Calculated properties

Experiment gives CrB2 (P6/mmm) an ordered moment of 0.5 μB (hexagonal C32 (AlB2-type), single crystal, for Cr, neutron scattering). AlB2-type chromium diboride was studied in HSE, where its density of states within about 0.2 eV of the Fermi level equals 0.172 states/eV per atom, its spin polarisation near the Fermi level equals 8.37 % and its largest spin moment on one atom equals 2.461 μB.
Within r²SCAN, inverse Heusler Mn2RuSn (F-43m) (-1% biaxial strain in the (111) plane) is found to have a density of states within about 0.2 eV of the Fermi level of 0.309 states/eV per atom, a mean Fermi velocity of 4.999 10⁵ m/s, a spin polarisation near the Fermi level of 70.97 %, a largest spin moment on one atom of 3.985 μB, an energy relative to the unstrained cell of 3.197 meV/atom and a mean in-plane stress, positive in tension of -3.340 GPa.
MoV (Pm-3m, no. 221) was studied in r²SCAN, where its density of states within about 0.2 eV of the Fermi level equals 0.678 states/eV per atom and its mean Fermi velocity equals 6.679 10⁵ m/s.
Rb2NaBeF6 (Fm-3m) was studied in mBEEF (remark: doubtful: the average over energy may be far from the value at the Fermi level itself, and can even change the other way), where its density of states within about 0.2 eV of the Fermi level equals 1.429 states/eV per atom.
Within GGA-PBEsol, WTiN (C2/m) is found to have a density of states within about 0.2 eV of the Fermi level of 0.641 states/eV per atom, a Drude plasma energy (mean over directions) of 3.385 eV and a resistivity times mean free path, ρλ (mean over directions) of 12.86 10⁻¹⁶ Ω m².
Within r2SCAN+SOC, Ti3Cu4Si2 (P-62m) is found to have a density of states within about 0.2 eV of the Fermi level of 0.432 states/eV per atom.
Within vdW-DF-C09, SrMoF6 (I4/m) (+2% uniaxial strain along [110]) is found to have a density of states within about 0.2 eV of the Fermi level of 0.947 states/eV per atom, a spin polarisation near the Fermi level of 100 % and a largest spin moment on one atom of 1.618 μB.
Within r²SCAN, BaCuO2 (Cmcm) (remark: doubtful: a missing or small moment may come from starting with too little spin, or none) is found to have a density of states within about 0.2 eV of the Fermi level of 0.168 states/eV per atom.
V<sub>6</sub>IrNi (Pm-3, no. 200) was studied in r²SCAN, where its density of states within about 0.2 eV of the Fermi level equals 0.960 states/eV per atom.
Nd<sub>2</sub>Ru<sub>2</sub>GeSi (P4mm, no. 99) (pressure: 4 GPa) was studied in HSE, where its density of states within about 0.2 eV of the Fermi level equals 0.517 states/eV per atom, its spin polarisation near the Fermi level equals -17.69 % and its largest spin moment on one atom equals 3.148 μB.
MoAl2 (P4/mmm) was studied in r2SCAN+SOC, where its density of states within about 0.2 eV of the Fermi level equals 0.454 states/eV per atom and its mean Fermi velocity equals 4.392 10⁵ m/s.
Within HSE, YCuIn<sub>5</sub> (P4/mmm, no. 123) is found to have a density of states within about 0.2 eV of the Fermi level of 0.328 states/eV per atom, a shear modulus (Hill average) of 21.86 GPa, a Young's modulus (Hill average) of 58.49 GPa, an elastic constant C11 of 99.18 GPa, an elastic constant C12 of 31.53 GPa and an elastic constant C13 of 48.89 GPa.
Zr3Zn2In (P4/mmm) was studied in HSE, where its density of states within about 0.2 eV of the Fermi level equals 0.686 states/eV per atom, its shear modulus (Hill average) equals 42.45 GPa, its Young's modulus (Hill average) equals 111.9 GPa, its elastic constant C11 equals 128.6 GPa, its elastic constant C12 equals 97.75 GPa and its elastic constant C13 equals 82.15 GPa.
zirconium monogermanide (ZrGe) (Cmcm, no. 63) (biaxially strained by -1.5% in the (001) plane) was studied in HSE, where its density of states within about 0.2 eV of the Fermi level equals 0.280 states/eV per atom, its mean Fermi velocity equals 4.348 10⁵ m/s, its energy relative to the unstrained cell equals 6.681 meV/atom and its mean in-plane stress, positive in tension equals -3.863 GPa.
LaHfP<sub>2</sub> (R-3m, no. 166) was studied in HSE, where its density of states within about 0.2 eV of the Fermi level equals 0.309 states/eV per atom and its mean Fermi velocity equals 7.701 10⁵ m/s.
Experiment gives MnPd2In (Fm-3m) at ambient pressure an ordered moment of 4.3 μB (for Mn, by neutron diffraction). Within LDA (VWN), L21 MnPd<sub>2</sub>In (pressure: 2.5 GPa) is found to have a density of states within about 0.2 eV of the Fermi level of 0.497 states/eV per atom, a mean Fermi velocity of 6.649 10⁵ m/s, a spin polarisation near the Fermi level of -24.05 % and a largest spin moment on one atom of 3.840 μB.
RhAs (P63/mmc) was studied in HISS, where its density of states within about 0.2 eV of the Fermi level equals 0.417 states/eV per atom and its mean Fermi velocity equals 8.018 10⁵ m/s.
Ni<sub>2</sub>CuZn<sub>5</sub> (I4/mmm, no. 139) was studied in GGA-PBEsol, where its density of states within about 0.2 eV of the Fermi level equals 0.399 states/eV per atom.
ZrAuAl (P6<sub>3</sub>/mmc, no. 194) (+3% [11-20] uniaxial strain) was studied in HSE, where its density of states within about 0.2 eV of the Fermi level equals 0.605 states/eV per atom, its energy relative to the unstrained cell equals 9.963 meV/atom and its uniaxial stress, positive in tension equals 4.813 GPa.
Sr2NiCuSb2 (P-6m2) (-2.4% biaxial strain in the (0001) plane) was studied in r2SCAN+rVV10, where its density of states within about 0.2 eV of the Fermi level equals 0.384 states/eV per atom, its energy relative to the unstrained cell equals 15.53 meV/atom and its mean in-plane stress, positive in tension equals -4.380 GPa.
L12 HfIr<sub>3</sub> was studied in revTPSS, where its density of states within about 0.2 eV of the Fermi level equals 0.670 states/eV per atom and its mean Fermi velocity equals 5.054 10⁵ m/s.
Mg<sub>3</sub>Zr (P-6m2, no. 187) was studied in DFT-LDA, where its density of states within about 0.2 eV of the Fermi level equals 0.533 states/eV per atom and its mean Fermi velocity equals 4.773 10⁵ m/s.
Within HSE, YLaSi2 (Amm2) (on the lattice of CaLaSi2) is found to have a density of states within about 0.2 eV of the Fermi level of 0.555 states/eV per atom and a mean Fermi velocity of 3.719 10⁵ m/s.
Within rVV10, WNbS<sub>2</sub>Se<sub>2</sub> (P3m1, no. 156) is found to have a density of states within about 0.2 eV of the Fermi level of 0.515 states/eV per atom, a shear modulus (Hill average) of 28.83 GPa, a Young's modulus (Hill average) of 73.19 GPa, an elastic constant C11 of 171.3 GPa, an elastic constant C12 of 49.48 GPa and an elastic constant C13 of 12.46 GPa.